Simulation summary

Within r2SCAN, rhombohedral ordered Ta0.5Nb0.5W2.5Mo0.5 (space group No. 160) (-0.8% biaxial strain in the (0001) plane) is found to have a length of lattice vector a of 4.489 Å, a cell length c of 22.31 Å, a theoretical density of 16.49 g/cm³, an average nearest-neighbor distance of 2.743 Å, a shortest Nb–X distance (X in the first shell) of 2.751 Å and a longest Nb bond length in the first coordination shell of 2.838 Å.
Within vdW-DF-cx, trigonal copper indium diselenide (space group No. 156) is found to have an atomic volume of 25.2 Å3/atom. Measurements on CuInSe2 (I-42d) find a volume of 24.26 Å³/atom (diffraction).